When cubic CuAl in Pm$\bar{3}$m, No. 221 is calculated with DFT-PBE (remark: without LO-TO splitting), the highest phonon wavenumber at q = 0 (without LO–TO splitting) is 242 1/cm.
We ran rSCAN on a 2D sheet of tungsten diselenide (+4% biaxial strain in its plane) and found that its E$_{strain}$ is 44.81 meV/atom and its mean in-plane stress (σ$_{xx}$ + σ$_{yy}$)/2 (negative in compression) is 5.360 N/m.
We ran WC on brookite (titanium dioxide) and found that its theoretical band gap E$_g$ is 2.24 eV. When TiO2 (Pbca) is measured, the band gap is 3.2 eV (brookite, approximate).
When tetragonal dicobalt boride in I4/mcm, No. 140 (+3% biaxial strain in the (001) plane, other dimensions held) is calculated with DFT-PBE, the total magnetic moment per atom is 0.76 μ_B/atom. Experimentally, unstrained Co2B (I4/mcm) has a saturation moment per atom of 0.5222 μB (single crystal, easy-axis spontaneous magnetization from Arrott-Belov plots).
We ran PET-OMAD-S (machine-learned potential) on tetragonal Al$_7$Ni in I4/mmm, No. 139 and found that its lowest q = 0 optical phonon frequency ν$_{opt}$ (minus sign if imaginary) is 75.65 1/cm.
We ran PET-OMat-S (machine-learned potential) on trigonal ZrHfN$_2$ in P$\bar{3}$m1, No. 164 and found that its heat of formation is -1.81 eV/atom.
We ran PBE0@PBE on monoclinic GeSiN$_2$O in Cc, No. 9 (+1.5% biaxial strain in the (100) plane, other dimensions held) and found that its theoretical min. direct gap is 5.689 eV.
When monoclinic Ni$_2$LiNaO$_4$ in P2/m, No. 10 is calculated with DFT-PBE, the ⟨d⟩ from the Ni site to its 6 NNs is 1.991 Å.
When Ga2AlAs3 in P3m1 (-0.8% biaxial strain in the (10-10) plane) is calculated with GFN1-xTB (tight binding), the cell volume per atom is 23.0 Å³ per atom.
We ran DFT-PBEsol on cubic Zn$_4$Na$_4$AsP$_3$ in P$\bar{4}$3m, No. 215 and found that its theoretical band gap E$_g$ is 0.22 eV.
When tetragonal germanium monoxide in P4/nmm, No. 129 is calculated with r2SCAN+rVV10, the cell volume per atom is 13.6 Å³ per atom.
When Pb2HfZrO6 in Fm-3m is calculated with DFT-PBE, the lowest q = 0 optical phonon frequency ν$_{opt}$ (minus sign if imaginary) is -166.9 1/cm.
We ran DFT-PBEsol on tetragonal Al$_2$Ni$_9$Nb in P4/mmm, No. 123 and found that its lattice parameter a is 3.569 Å, its lattice parameter c is 10.55 Å, its density is 8.336 g/cm^3, its average distance from each atom to its closest neighbor is 2.487 Å, its minimum first-shell coordination distance d$_{min}$ of Nb is 2.524 Å and its longest Nb bond length in the first coordination shell is 2.539 Å.
We ran DFT-r2SCAN on hexagonal close-packed yttrium (-1.5% uniaxial strain along [11-20]) and found that its lowest q = 0 optical phonon frequency ν$_{opt}$ (minus sign if imaginary) is 84.16 1/cm.
When SnSi2 in I-4m2 (-2.25% biaxial strain in the (001) plane) is calculated with HSE06@PBE (remark: doubtful: the step to a band edge, which was taken from another method's bands, may not hold here), the theoretical band gap E$_g$ is 0.69 eV.
When trigonal ZnPbSSe in P3m1, No. 156 (+0.75% uniaxial strain along [1-100]) is calculated with PBE+D3(BJ) (remark: doubtful: the gap is so narrow that the bands may be inverted), the m$_e$* is 0.11 m₀.
When orthorhombic Al$_7$Co in Pmmm, No. 47 (+1.5% biaxial strain in the (001) plane, other dimensions held) is calculated with DFT-PBE, the theoretical band gap E$_g$ is 0.00 eV.
When rhombohedral GaAl$_3$O$_6$ in R3, No. 146 (+2% biaxial strain in the (0001) plane, other dimensions held) is calculated with DFT-PBEsol, the m$_e$* is 0.35 m₀.
When tetragonal HZO in P$\bar{4}$m2, No. 115 is calculated with WC (remark: doubtful: it includes the strain energy of another functional's geometry), the heat of formation is -3.54 eV/atom.
When rhombohedral Sr$_3$P$_2$O$_8$ in R$\bar{3}$m, No. 166 (on the lattice of Ba3P2O8) is calculated with DFT (LDA), the theoretical min. direct gap is 5.106 eV.
We ran WC on oP10-chromium tetraboride and found that its cell volume per atom is 7.3 Å³ per atom. Measurements on CrB4 (Immm) find a volume of 7.48 Å³/atom (293 K, diffraction).
When Fe5Co4Ni in Cmmm is calculated with EAM (force field), the lowest q = 0 optical phonon frequency ν$_{opt}$ (minus sign if imaginary) is 47.03 1/cm.
We ran rev-vdW-DF2 on WMoS2Se2 in P-6m2 and found that its m$_e$* is 0.64 m₀.
We ran rev-vdW-DF2 on tetragonal Sn$_3$Cd$_3$Zn$_2$O$_8$ in P4mm, No. 99 and found that its lattice parameter a is 4.022 Å, its lattice parameter c is 16.23 Å, its density is 6.022 g/cm^3 and its average distance from each atom to its closest neighbor is 2.164 Å.
We ran DFT-PBEsol on trigonal Mg$_6$S$_3$SeTe$_2$ in P3m1, No. 156 and found that its directionally averaged hole effective mass (harmonic mean) is 0.495 m₀.
We ran PET-OMAD-S (machine-learned potential) on Pb3MgSnS5 in I4mm and found that its cell volume per atom is 24.0 Å³ per atom.
When orthorhombic Ni$_3$Pd in Pmmm, No. 47 is calculated with EAM (force field), the B$_0$ is 151 GPa.
We ran SevenNet-0+D3(BJ) (machine-learned potential) on hexagonal AlGaBi$_2$O$_6$ in P$\bar{6}$m2, No. 187 and found that its heat of formation is -1.80 eV/atom.
When cubic Ru$_2$CrLi in Fm$\bar{3}$m, No. 225 (-1% biaxial strain in the (001) plane) is calculated with DFT-PBE, the cell volume per atom is 12.2 Å³ per atom.
When orthorhombic ReWSn$_2$S$_8$ in Pmm2, No. 25 is calculated with DFT-r2SCAN (remark: doubtful: the cells may differ in a second way, such as a distortion that only some of them made, so their differences needn't come from the stated change), the electronic density of states near the Fermi level (within about 0.4 eV) is 0.324 states/eV per atom.
We ran SevenNet-0 (machine-learned potential) on WMo3N4 in P-6m2 (+3% uniaxial strain along [1-100]) and found that its cell volume per atom is 10.3 Å³ per atom.
When L12 GaFe$_3$ in Pm$\bar{3}$m, No. 221 (-1.6% uniaxial strain along [001]) is calculated with DFT-PBE, the density is 8.073 g/cm^3, the average distance from each atom to its closest neighbor is 2.574 Å, the minimum first-shell coordination distance d$_{min}$ of Ga is 2.574 Å, the longest Ga bond length in the first coordination shell is 2.604 Å and the mean transverse strain ε$_{trans}$ is 0.747 %.